DFT results

Compound	Space group	System	Method	Calculated direct band gap [eV]	experiment
ordered Hf<sub>0.25</sub>Ti<sub>0.25</sub>Zr<sub>0.5</sub>O<sub>2</sub>	P-42m, no. 111	+3% strain along [001], no Poisson relaxation	HSE	5.059	-
MgInAlO<sub>4</sub> (magnesium indium aluminum oxide)	Imma, no. 74	-2% uniaxial deformation along [001]	HSE06@PBE	4.259	-
Mg<sub>3</sub>GeO<sub>4</sub>	Cm, no. 8	at 6 gigapascals	HSE06@PBE	3.915	-
paraelectric SbSI	-	+1.2% uniaxial deformation along [010]	DFT-LDA	1.540	unstrained SbSI (paraelectric, Pnma): smallest direct gap = 1.88 eV (along c, 298 K, E parallel to c, absorption edge)
Cd2Zn2S3Se	P3m1	-	DFT-LDA	1.145	-
Na2GeO3	Cmc21	+3% biaxial strain in the (001) plane	GLLB-SC	6.618	-
Bi<sub>2</sub>O<sub>2</sub>Se	I4/mmm, no. 139	+1.5% uniaxial deformation along [001]	GGA-PBE	1.341	-
half-Heusler ScNiSb	-	-	rSCAN	1.382	-
NaNbO3	R3m	-	HSE06@PBE	5.081	NaNbO3 (Pbcm): smallest direct gap = 4.45 eV (295 K, spectroscopic ellipsometry)
Ga2AlN3	P3m1	at 12 GPa	GLLB-SC	4.102	Ga2AlN3 (alloy, P63mc): band gap = 4.09 eV (film, photoluminescence peak)
WSe2	P63/mmc	on the lattice of WS2	r2SCAN+rVV10	1.748	unstrained WSe2 (P63/mmc): smallest direct gap = 1.69 eV (0 K, reflectance of the A exciton)
La2YLuO6	P3m1	+1.5% uniaxial strain along [11-20]	DFT-LDA	3.420	-
AgLiClBr	P3m1, no. 156	+3% biaxial strain in (10-10), no Poisson relaxation	HSE06@PBE	3.345	-
rhombohedral LaAlO<sub>3</sub>	-	(0001) biaxial strain, ε = +3%	HSE06@PBE	6.078	unstrained LaAlO3 (R-3c): band gap = 5.6 eV (single crystal, optical measurement)
ordered Si<sub>0.625</sub>Ge<sub>0.375</sub>	P-43m, no. 215	-2.25% strain along [110], no Poisson relaxation	r2SCANh	0.916	-
CaBi<sub>2</sub>O<sub>4</sub> (calcium bismuth oxide)	Cmcm, no. 63	-	GGA-PBE	1.429	-
ordered Cd<sub>0.5</sub>Mg<sub>0.5</sub>SnO<sub>3</sub>	R3, no. 146	(11-20) biaxial strain, ε = +2.4%	HSE	3.054	-
Ta<sub>3</sub>VO<sub>10</sub> (tantalum vanadium oxide)	Pm, no. 6	(001) biaxial strain, ε = +1.2%	HSE03	2.875	-
8H-SiC	P63mc	-0.75% biaxial strain in the (0001) plane	HSE06@PBE	3.900	unstrained SiC (cubic, F-43m): smallest direct gap = 6.0 eV (300 K)
ordered WSe<sub>1.25</sub>Te<sub>0.75</sub>	Cm, no. 8	(100) biaxial strain, ε = +1.6%	PBE+D3(BJ)	1.040	-
TiRuO<sub>3</sub> (titanium ruthenium oxide)	R3c, no. 161	-	r²SCAN	0.637	-
Al8As7Sb	Pm	+1.2% uniaxial strain along [010]	HSEsol	1.886	-
Hf2ZrTiO8	C222	+3.6% biaxial strain in the (001) plane	HSE06+D3(BJ)-ATM	4.646	-
C3Si	P3m1	-	rVV10	3.280	-